Crystal & Space group & Case & Method & Remark & Result & observed \\
\hline
GaB5N4P2 & P3m1 & - & PBE+D3 & doubtful: it includes the strain energy of another functional's geometry & ΔEf 0.11 eV atom⁻¹ & - \\
ordered Mg0.5Zn0.5O & R-3m & -2.4% biaxial strain in the (0001) plane & PET-OMAD-S (machine-learned potential) & - & mean atomic volume 9.2 A^3/atom & - \\
CsSnI2Br & P4/mmm & +2.4% biaxial strain in the (001) plane & LDA & - & lowest zone-center optical phonon frequency (negative if imaginary) -103.5 cm⁻¹ & - \\
La4YLuO9 & Cm & +1% biaxial strain in the (100) plane, other dimensions held & PBEsol & doubtful & directionally averaged hole effective mass (harmonic mean) 2.835 m_e & - \\
Ba4SbNbS8 & C2/m & - & r2SCAN & - & mean atomic volume 27.9 A^3/atom & - \\
ordered Mg0.75Hg0.25S0.25Te0.75 & Pmm2 & -1% uniaxial strain along [100] & PBE0+D3(BJ)-ATM & - & calculated band-gap energy 2.61 eV & - \\
RbVCrO6 & Imma & at 2 GPa & LDA & - & unit-cell parameter a 6.758 Å; lattice parameter b 6.842 Å; unit-cell parameter c 9.631 Å; volumetric mass density 4.242 g/cm^3; avg. NN distance rNN 1.917 Å; minimum distance from O to its nearest neighbors 1.772 Å & - \\
NbTa5C6 & P-3m1 & - & PET-OMAD-S (machine-learned potential) & - & G_Hill 152.3 GPa; polycrystalline Young's modulus (Hill) 390.9 GPa; second-order elastic constant C11 495.2 GPa; second-order elastic constant C12 179.9 GPa; second-order elastic constant C13 229.6 GPa; second-order elastic constant C33 439.6 GPa & - \\
TaP & P-6m2 & - & SCAN & - & ΔEf -0.96 eV atom⁻¹ & - \\
WS2 & P6_3/mmc & +2.4% uniaxial strain along [11-20] & GFN1-xTB (tight binding) & - & directionally averaged hole effective mass (harmonic mean) 0.609 m_e; elastic strain energy 5.552 meV atom⁻¹; uniaxial normal stress (compression negative) 4.217 GPa & WS2 (single layer, P63/mmc): hole mass 0.4 m_e (monolayer, film, 110 K, ARPES) \\
B2NSb & P-6m2 & - & r2SCAN+rVV10 & - & mean atomic volume 15.8 A^3/atom & - \\
BAl3As4 & P-4m2 & - & GFN1-xTB (tight binding) & - & mean atomic volume 19.3 A^3/atom & - \\
Mg7S6Se & Imm2 & - & LDA & - & ΔEf -1.40 eV atom⁻¹ & - \\
AgAlO2 & P63/mmc & - & PBEsol+D3(BJ) & - & calculated direct band gap 2.642 eV & - \\
rhombohedral MoS2 & - & - & non-SCC DFTB+LJ (tight binding) & - & directionally averaged hole effective mass (harmonic mean) 0.651 m_e & MoS2 (2H, P63/mmc): hole mass 0.8 m_e (in the basal plane, 20 K, ARPES) \\
Pb5CdTe6 & C2/m & - & PBEsol & - & ΔEf -0.35 eV atom⁻¹ & - \\
alpha-Si3N4 & - & - & PBE0 & - & calculated band-gap energy 6.86 eV & optical gap 5.6 eV (powder, diffuse reflectance edge) \\
Mo5B6 & Cmmm & +3% biaxial strain in the (001) plane & PBE & doubtful: the average over energy may be far from the value at the Fermi level itself, and can even change the other way & density of states N(E) averaged over approximately EF ± 0.4 eV 0.409 states/eV per atom & - \\
Ba2HfPbO6 & P4/mmm & +1.2% uniaxial strain along [001] & PET-OMAD-S+D3(BJ) (machine-learned potential) & - & mean atomic volume 14.8 A^3/atom & - \\
WSi2C3 & Imm2 & - & LDA & - & calculated band-gap energy 0.00 eV & - \\
LaCr2BO6 & R32 & - & HSE06 & - & total magnetic moment per atom 0.00 μ_B/atom & - \\
TiSnS4 & P-3m1 & - & LDA & without LO-TO splitting & highest phonon wavenumber at q = 0 (without LO–TO splitting) 374 cm⁻¹ & - \\
Ti3NbSi2Pb2 & Pmmm & at 16 GPa & PBE & - & density of states N(E) averaged over approximately EF ± 0.2 eV 0.652 states/eV per atom & - \\
Ni2AuSn & Fm-3m & - & MACE-MPA-0 (machine-learned potential) & - & mean atomic volume 14.8 A^3/atom & - \\